formula & space group & case & measured & functional & result \\
\hline
rhombohedral CrCuSe$_2$ & R3m & - & volume 18.89 Å³/atom (diffraction) & PET-OMat-S (machine-learned potential) & average volume per atom 19.3 Å³/atom \\
rhombohedral FLaO(0001) & - & thickness t = 13.4 Å & - & HSE06@PBE & E$_{vac}$ − E$_{VBM}$ 6.72 eV \\
tetragonal CoFe$_2$Mn & P4mm & - & - & RPBE & magnetization M 1.98 μB/atom \\
tetragonal C$_2$GeSi$_3$(100) & I$\bar{4}$m2 & thickness t = 9.8 Å & - & PBEsol+D3(BJ) & D(E) averaged from about 0.2 eV below to about 0.2 eV above E$_F$ 0.130 states/eV per atom \\